| formula | symmetry | system | method | computed band gap [eV] | experiment |
|---|---|---|---|---|---|
| hafnium tungstate | P-3m1 | - | HISS | 6.08 | - |
| SnSi2 | I41/amd | -0.8% biaxial strain in the (110) plane | AM05 | 0.00 | - |
| Ga2InNAs2 | Imm2 | +3.38% shear strain between [100] and [001] | mBEEF | 0.00 | - |
| Ga4InP5 | R3m | -2% uniaxial strain along [0001] | HSE06 | 1.90 | - |
| NbZrAs | I4/mmm | -1.6% biaxial strain in the (001) plane | HISS | 0.00 | - |
| Ga4NAs3 | Pmm2 | - | r2SCAN+D3(BJ) | 0.00 | - |
| gamma-Sr2GeSe4 | - | -1.5% biaxial strain in the (001) plane | HSE06 | 2.65 | unstrained Sr2GeSe4 (Ama2): band gap 2.0 eV (optical) |
| TiZrGe2Si2 | F222 | - | PBEsol+DMFT | 0.00 | - |
| Ga3Au6NbTa2 | Cmmm | - | HSE03 | 0.00 | - |
| Hf2ZrRuN4 | P-6m2 | - | r²SCAN | 0.00 | - |
| TaLuS4 | C2/c | +0.5% uniaxial strain along [001] | HSE12+SOC | 1.44 | - |
| SiSSe | C2/m | -4.5% biaxial strain in the (001) plane, other dimensions held | rVV10 | 1.68 | - |